1T-hafnium(IV) selenide, shear strain of +1.12% between the [112̄0] and [11̄00] directions by ωB97X -> calculated smallest direct gap 6.436 eV; vs experiment: unstrained HfSe2 (1T, P-3m1): smallest direct gap = 2.02 eV (reflectivity)
Be₂BO₃H (space group R3̄c, no. 167), biaxial ε_∥ = -3%, (0001) plane by HSE06 -> calculated smallest direct gap 7.883 eV, hole mass (harmonic mean over directions) 1.403 m_e, energy relative to the unstrained cell 24.83 meV/atom, mean in-plane stress, positive in tension -14.10 GPa
chalcopyrite copper aluminum selenide (space group I4̄2d, no. 122), [001] axis strained by +1%, remaining dimensions unchanged by HSE06 -> calculated smallest direct gap 2.260 eV, hole mass (harmonic mean over directions) 0.482 m_e, energy relative to the unstrained cell 0.469 meV/atom, uniaxial stress, positive in tension 0.928 GPa; vs experiment: unstrained CuAlSe2 (chalcopyrite, I-42d): band gap = 2.67 eV
ordered Hg₀.₇₅Zn₀.₂₅S₀.₇₅Te₀.₂₅ (space group Pm, no. 6) by PBE0 -> calculated smallest direct gap 1.190 eV, median energy of the optical transitions 5.434 eV
SrPdO₃ (space group P6₃/mmc, no. 194) by optB86b-vdW -> calculated smallest direct gap 1.784 eV
Cs₂TlAlCl₆ (space group Fm3̄m, no. 225), biaxial ε_∥ = -1.5%, (111) plane by HSE06 -> calculated smallest direct gap 5.157 eV, hole mass (harmonic mean over directions) 1.182 m_e, energy relative to the unstrained cell 0.865 meV/atom, mean in-plane stress, positive in tension -0.284 GPa
TlGaF₆ (space group R3̄, no. 148), at the lattice parameters of InGaF₆ by evGW@r2SCAN -> calculated smallest direct gap 7.479 eV
Sn₃As₄ (space group P4̄3m, no. 215), P = 2 GPa by GW (G₀W₀@PBEsol) -> calculated smallest direct gap 0.994 eV
KNa₂AsO₄ (space group I222, no. 23), at the lattice parameters of KAg₂AsO₄ by HSE06 -> calculated smallest direct gap 5.495 eV
InPF₆ (space group R3̄, no. 148) by DSH -> calculated smallest direct gap 8.064 eV
K₂NaYCl₆ (space group R3̄, no. 148), biaxial ε_∥ = -3%, (0001) plane by GGA-PBEsol -> calculated smallest direct gap 5.390 eV
C₄Cl₃CoO₄Si (space group R3, no. 146) by M11 -> calculated smallest direct gap 10.89 eV
ordered W₀.₇₅Mo₀.₂₅O₃ (space group I4mm, no. 107), -1.2% strain applied along the [100] axis by r²SCAN -> calculated smallest direct gap 0.692 eV
AlBiSe (space group Pnma, no. 62), at the lattice parameters of AlBiTe by HSE06 -> calculated smallest direct gap 1.709 eV, median energy of the optical transitions 4.269 eV
diantimony tritelluride (Sb₂Te₃), sheet by PBE0@PBE -> calculated smallest direct gap 1.673 eV
Ga₆AlPSb₆ (space group Imm2, no. 44) by GGA-PBEsol -> calculated smallest direct gap 0.220 eV
ordered Cd₀.₇₅Zn₀.₂₅S₀.₅Te₀.₅ (space group R3m, no. 160), biaxial ε_∥ = -1%, (0001) plane by HISS+SOC -> calculated smallest direct gap 0.912 eV
AgAuGa₂Se₄ (space group I4̄, no. 82) by r²SCAN -> calculated smallest direct gap 0.206 eV
sulfurous anhydride (SO₂) (space group Aea2, no. 41) by HSE06+D3(BJ) -> calculated smallest direct gap 4.933 eV
In₃Al₄As₆Sb (space group Imm2, no. 44), at the lattice parameters of Ga₃Al₄As₆Sb by r²SCAN -> calculated smallest direct gap 1.043 eV
InAl3STe5 (space group Cm) by DD-r2SCANH -> calculated smallest direct gap 1.771 eV
CsNaBr2 (space group P4/nmm), -0.75% biaxial strain in the (001) plane by N12-SX -> calculated smallest direct gap 5.173 eV
ordered Li₂Sn₀.₅Si₀.₅S₃ (space group Cm, no. 8) by CAM-B3LYP -> calculated smallest direct gap 5.415 eV
ordered Cd₀.₂Hg₀.₈S₀.₄Se₀.₆ (space group Imm2, no. 44) by HSE06 -> calculated smallest direct gap 0.318 eV
Sc₂S₂Se (space group R3m, no. 160) by rev-vdW-DF2 -> calculated smallest direct gap 1.862 eV
BeZn2SSe2 (space group Imm2) by r²SCAN -> calculated smallest direct gap 2.648 eV
Mg₂ZrPbO₆ (space group R3, no. 146), +3% biaxial (0001) strain at constant perpendicular cell length by RS-DDH -> calculated smallest direct gap 4.109 eV
ordered Hg₀.₅Zn₀.₅S₀.₂₅Se₀.₇₅ (space group R3m, no. 160) by HSE06 -> calculated smallest direct gap 0.590 eV
LiZrIrSi (space group F4̄3m, no. 216) by r2SCANh -> calculated smallest direct gap 2.868 eV
α-plumbous oxide (space group P4/nmm, no. 129), +1% strain applied along the [110] axis by HSE06 -> calculated smallest direct gap 3.297 eV; vs experiment: unstrained PbO (P4/nmm): smallest direct gap = 2.84 eV (300 K, optical absorption)
corundum-type diindium trioxide (space group R3̄c, no. 167) by M06-SX -> calculated smallest direct gap 3.068 eV; vs experiment: In2O3 (cubic bixbyite, Ia-3): band gap = 2.9 eV
dialuminum tritelluride (Al₂Te₃) (space group I4₁md, no. 109) by HSE06 -> calculated smallest direct gap 2.664 eV; vs experiment: Al2Te3 (wurtzite, P63mc): optical gap = 2.2 eV (300 K)